Computed values

DFT-PBEsol run on W2MoReS8, 2D sheet finished: density of states within about 0.4 eV of the Fermi level = 0.261 states/eV per atom
DFT-PBEsol run on rock-salt CsCl (#225), Se-on-Cl substitution, 1 out of 16 finished: net spin moment of the cell = 1 μB, largest spin moment on one atom = 0.348 μB
DFT (LDA) run on TlI (#139), neutral I-site vacancy, biaxially strained by +1% in the (001) plane, supercell of 32 atoms, iodine-rich (remark: doubtful) finished: formation energy = 3.10 eV
DFT (LDA) run on Mo2W3Hf3N8 (#6) finished: mean distance from W to its 6 nearest neighbours = 2.180 Å, mean distance from Hf to its 6 nearest neighbours = 2.208 Å
hybrid DFT (HSE06) run on Bi3SbTeSe5, 2D sheet finished: computed band gap = 1.21 eV
PW91 run on ZrHfC2 (11-20) surface (#187), 8.3 Å thick layer finished: density of states within about 0.2 eV of the Fermi level = 0.381 states/eV per atom
r²SCAN+SOC run on Al5Mg, thin (010)-oriented layer, approx. thickness: 7 Å, orientation: {110} (parent cubic basis), substitution: In for outermost Al finished: computed band gap = 0.00 eV
SevenNet-0+D3(BJ) (machine-learned potential) run on Sb2Se3 (Pnma) finished: volume = 26.1 Å³/atom [experimental value: volume = 26.92 Å³/atom (diffraction)]
SCAN run on CaCH2O3Cl (#12), Mg-on-Ca substitution, 1 out of 4 (remark: doubtful: it includes the strain energy of another functional's geometry) finished: substitution energy = 2.13 eV
PBE+D3(BJ) run on GaAl2P2As (11-20) surface (#156), 5.9 Å thick layer finished: computed band gap = 0.42 eV
LAK run on Si finished: computed widest gap near the Fermi level = 1.166 eV, computed gap between filled and empty levels = 1.166 eV [experimental value: band gap = 1.12 eV (adamantine, 300 K)]
AM05 run on InAl2B3SbAs5 (#8) finished: computed band gap = 0.35 eV
WC run on CdCaY4Se8 (#216) (remark: doubtful: it includes the strain energy of another functional's geometry) finished: energy of mixing from Y2CaSe4 and Y2CdSe4 in the Fd-3m structure = 2.269 meV/atom
optB88-vdW run on Pt3Sc2Si2 (#55) finished: density of states within about 0.4 eV of the Fermi level = 0.225 states/eV per atom
revPBE run on CrCl3, 2D sheet finished: magnetic moment = 0.75 μB/atom
rev-vdW-DF2 run on inverse Heusler Mn2RuSi (F-43m) (remark: doubtful) finished: density of states within about 0.4 eV of the Fermi level = 0.492 states/eV per atom, largest spin moment on one atom = 2.460 μB
DFT (LDA) run on VOBr (#59), 2D sheet, layer count 2 finished: density of states within about 0.2 eV of the Fermi level = 0.825 states/eV per atom, spin polarisation near the Fermi level = 100 %, largest spin moment on one atom = 2.112 μB
SevenNet-l3i5 (machine-learned potential) run on PtNiCuAl3 (P4mm), (110) surface, 8.4 Å film finished: surface energy = 1.02 J/m2
rev-vdW-DF2 run on GeSb2SeTe3 (R3m), sheet, 1 layer finished: mean distance to the nearest neighbour = 2.929 Å, height between the outermost atoms = 11.07 Å, lattice constant a = 4.174 Å
PBEsol+U run on Ti4Ca3BaO12 (#229) finished: electron effective mass = 0.60 m_e
DFT-PBE run on Ta5WC6 (Cmmm), (010) surface, 20.1 Å film finished: density of states within about 0.2 eV of the Fermi level = 0.359 states/eV per atom
MACE-MPA-0 (machine-learned potential) run on NiCo2RuSi8 (#8) finished: formation energy = -0.41 eV/atom
DFT (r2SCAN) run on TiZrSi2 (100) surface (#11), 5.1 Å thick layer finished: surface energy = 1.87 J/m2
HSE06@PBE run on beta-Ga2O3 (C2/m), (100) surface, 11.9 Å film finished: computed smallest direct gap = 3.949 eV [experimental value: bulk Ga2O3 (β, C2/m): smallest direct gap = 4.9 eV (ARPES)]